Calculated properties

AM05 gives In4NPAs2 in P1 (P1 order with 58% unlike pairs) a theoretical E_gap of 0.0 eV.

HSE06@PBE gives ordered RuGe0.25Si0.75 in R3 (remark: doubtful: the step to a band edge, which was taken from another method's bands, may not hold here) a theoretical E_gap of 0.4 eV.

GW (G0W0 from PBE) gives Al2PAs in R3m (+2.4% biaxial strain in the (0001) plane) a theoretical E_gap of 2.1 eV.

DFT-PBE predicts that BiFe2AlO6 in R3 (-0.8% biaxial strain in the (0001) plane) (remark: doubtful) has a theoretical E_gap of 0.6 eV.

RPBE gives a sheet of Hf2Zr3S10 a theoretical E_gap of 1.3 eV.

BLYP gives NaGaSe2 in I4/mcm a theoretical E_gap of 1.6 eV.

DFT-PBE gives Ta5NbC6 in P-6 (at 6 gigapascals) a theoretical E_gap of 0.0 eV.

PW91 predicts that Ga2NAs in P3m1 has a theoretical E_gap of 0.0 eV.

In experiments on LaMnO3 (orthorhombic perovskite, Pnma), the band gap is 1.3 eV. DFT-PBEsol predicts that cubic perovskite lanthanum manganite has a theoretical E_gap of 0.0 eV.

DFT-r2SCAN gives ZrTiN2Cl2 in Pmm2 a theoretical E_gap of 1.4 eV.

DFT-PBEsol predicts that Na2Mg2CO in R3m has a theoretical E_gap of 0.0 eV.

When unstrained SiC (2H, P63mc) is measured, the band gap is 3.3 eV (298 K, indirect, approximate). GW (G0W0 from PBE) gives 2H-silicon carbide in P6_3mc (+0.75% shear deformation between [1-100] and [0001]) a theoretical E_gap of 3.1 eV.